orthorhombic Ag3Cu2AuIn2 (space group Pmm2) by DFT-PBEsol => near-Fermi-level density of states (DOS, window half-width ≈ 0.4 eV) 0.285 states/eV per atom, formation energy referenced to the Pmm2 phases of Ag3Cu3In2 and Ag3Au3In2 -11.24 meV/atom
monoclinic PdAuSn8 (space group C2), neutral Sn vacancy (site 1 of 2), 30-site supercell by DFT (r2SCAN) => near-Fermi-level density of states (DOS, window half-width ≈ 0.4 eV) 0.412 states/eV per atom
C15 TaCo2, Mn atom occupying a Co lattice site, substitution level 1/16 by DFT-PBE => near-Fermi-level density of states (DOS, window half-width ≈ 0.4 eV) 1.405 states/eV per atom, spin polarization near EF -11.64 %, maximum local spin moment 1.770 μB
CoPt2NiSi4 (space group Pm) by DFT-PBE => near-Fermi-level density of states (DOS, window half-width ≈ 0.4 eV) 0.304 states/eV per atom
rhombohedral lanthanum iron oxide (space group R-3c) by DFT-PBE => near-Fermi-level density of states (DOS, window half-width ≈ 0.4 eV) 0.531 states/eV per atom, spin polarization near EF -56.17 %, maximum local spin moment 2.691 μB; vs expt.: LaFeO3 (orthorhombic perovskite, Pnma): ordered moment 4.6 μB (for Fe)
Sn2WMoS8 (space group Pmm2) by r2SCAN+SOC => near-Fermi-level density of states (DOS, window half-width ≈ 0.4 eV) 0.321 states/eV per atom
cubic MgAg2Al (space group Fm-3m), Au atom occupying an Ag lattice site, substitution level 1/16 by DFT-PBE => near-Fermi-level density of states (DOS, window half-width ≈ 0.4 eV) 0.241 states/eV per atom
Hf5TiN6 (space group P-3m1), C substituting for N (site 2 of 3), 16.7% C by DFT-PBE => near-Fermi-level density of states (DOS, window half-width ≈ 0.4 eV) 0.302 states/eV per atom
trigonal ordered InP0.5Sb0.5 (space group P3m1), S atom occupying a Sb lattice site, with 25% sulfur by DFT-PBEsol (remark: doubtful) => near-Fermi-level density of states (DOS, window half-width ≈ 0.4 eV) 0.204 states/eV per atom
monoclinic Pt3TeS3Se2 (space group Cm) by DFT-PBE (remark: doubtful) => near-Fermi-level density of states (DOS, window half-width ≈ 0.4 eV) 0.223 states/eV per atom
orthorhombic TaTi3Si4 (space group Pmmm), Sn atom occupying a Ta lattice site, substitution level 1/4 by DFT-PBEsol => near-Fermi-level density of states (DOS, window half-width ≈ 0.4 eV) 0.576 states/eV per atom
TiSnSe4 (space group Imma) by DFT-PBE => near-Fermi-level density of states (DOS, window half-width ≈ 0.4 eV) 0.364 states/eV per atom